First-principles data

Ag4IBr3 (Pm-3m) by GFN1-xTB (tight binding) => average volume per atom 26.1 Å3/atom
cubic strontium hafnate by MACE-MPA-0 (machine-learned potential) => average volume per atom 14.2 Å3/atom
In2GaPSb2 (I-4m2) by PBEsol => average volume per atom 29.4 Å3/atom
cubic Ti₂CoFe (Fm-3m) by PET-OMat-S (machine-learned potential) => average volume per atom 13.1 Å3/atom
LuPtIn (P-62m) by PET-OMAD-S (machine-learned potential) => average volume per atom 20.3 Å3/atom
monoclinic GaAl₅PN₅ (Cm) by PBEsol => average volume per atom 11.9 Å3/atom
MgInPO5 (P21/c) by r2SCAN => average volume per atom 12.7 Å3/atom
rhombohedral SnSiGe₂ (R3m) by PET-MAD-S 1.6 (machine-learned potential) => average volume per atom 25.0 Å3/atom
trigonal AlGa₅N₆ (P31m) by PBEsol => average volume per atom 11.2 Å3/atom
rhombohedral Co₉WTa₂ (R-3m) by EAM (force field) => average volume per atom 12.2 Å3/atom
monoclinic Li₃NaC₂O₆ (C2/m) by r2SCAN => average volume per atom 10.1 Å3/atom
rhombohedral Pb₃K₂P (R-3m) by PET-OMat-S (machine-learned potential) (remark: doubtful: it relaxed to a cell whose proportions differ from the given one's by over 8%) => average volume per atom 33.1 Å3/atom
L10 PtCo (P4/mmm) by MEAM (force field) => average volume per atom 13.5 Å3/atom [experiment: volume = 13.34 Å³/atom (diffraction)]
orthorhombic lithium metasilicate (Cmc2₁) by rigid-ion Morse (force field) => average volume per atom 10.0 Å3/atom [experiment: volume = 9.83 Å³/atom (298 K, diffraction)]
tetragonal NiRuSi₄ (P4/mmm) by r²SCAN+rVV10 => average volume per atom 13.8 Å3/atom
monoclinic Ag₁₀P₂S₈I₃Cl (Cm) by MACE-MPA-0 (machine-learned potential) => average volume per atom 24.7 Å3/atom
trigonal AlGaAsSb (P3m1) by PET-OMAD-S (machine-learned potential) => average volume per atom 25.6 Å3/atom
GeP (C2/m) by SevenNet-l3i5+D3(BJ) (machine-learned potential) => average volume per atom 18.9 Å3/atom [experiment: volume = 20.75 Å³/atom (90 K, diffraction)]
orthorhombic PbSrLi₂N₂ (Fmmm) by PET-OMat-S (machine-learned potential) => average volume per atom 17.8 Å3/atom
platinum by WC => average volume per atom 15.2 Å3/atom [experiment: volume = 15.09 Å³/atom (diffraction)]
rhombohedral GeTiO₃ (R-3) by r²SCAN+rVV10 => average volume per atom 13.8 Å3/atom
tetragonal WZr₃O₈ (P-4m2) by PET-OMat-S (machine-learned potential) => average volume per atom 11.2 Å3/atom
cubic Ag₄Br₃Cl (P-43m) by PET-MAD-S 1.6 (machine-learned potential) => average volume per atom 29.6 Å3/atom
2H-WSSe (P6₃mc) by PBE+D3(BJ) => average volume per atom 18.5 Å3/atom